Simulation summary

* SmTmO3 in Pnma, No. 62: r2SCAN+rVV10 E_form -3.89 eV/atom
* YHfZr2N4 in R3m, No. 160: r2SCAN meta-GGA E_form -1.95 eV/atom
* LiNb2O5 in Cc, No. 9: r2SCAN meta-GGA E_form -2.72 eV/atom
* Li4Fe(P3O9)2·4H2O in P-1: r2SCAN+U E_form -2.05 eV/atom
* CuSn2Sb3 in Cc, No. 9: r2SCAN meta-GGA E_form 0.01 eV/atom
* BaOsB in P4/nmm, No. 129: vdW-DF3-opt2 E_form -0.12 eV/atom
* Pb3MoO6 in C2/c, No. 15: r2SCAN+rVV10 E_form -1.69 eV/atom
* Li3CuO2F2 in Cmmm: r2SCAN+U+rVV10 E_form -2.19 eV/atom
* α-tellurium(IV) oxide: HSE06 hybrid DFT E_form -0.93 eV/atom [measured: formation enthalpy -322.7 kJ/mol]
* orthorhombic iron disilicide: r2SCAN meta-GGA E_form -0.28 eV/atom [measured: formation enthalpy -19.4 kcal/mol (β-lebeauite, 298 K)]
* LiSbO3 (lithium metaantimonate) in R-3, No. 148: optB86b-vdW E_form -1.77 eV/atom
* Lu2TeO6 (lutetium tellurate) in P4_2/mnm, No. 136: r2SCAN meta-GGA E_form -2.70 eV/atom
* changchengite (BiIrS): r2SCAN+rVV10 E_form -0.36 eV/atom
* LiPd2Ag3 in P4/mmm, No. 123: r2SCAN+rVV10 E_form -0.10 eV/atom
* Pd3Te4 in C2/m: r2SCAN+rVV10 E_form -0.35 eV/atom
* SbI3Br2Cl6 in P-1, No. 2: optB86b-vdW E_form -0.48 eV/atom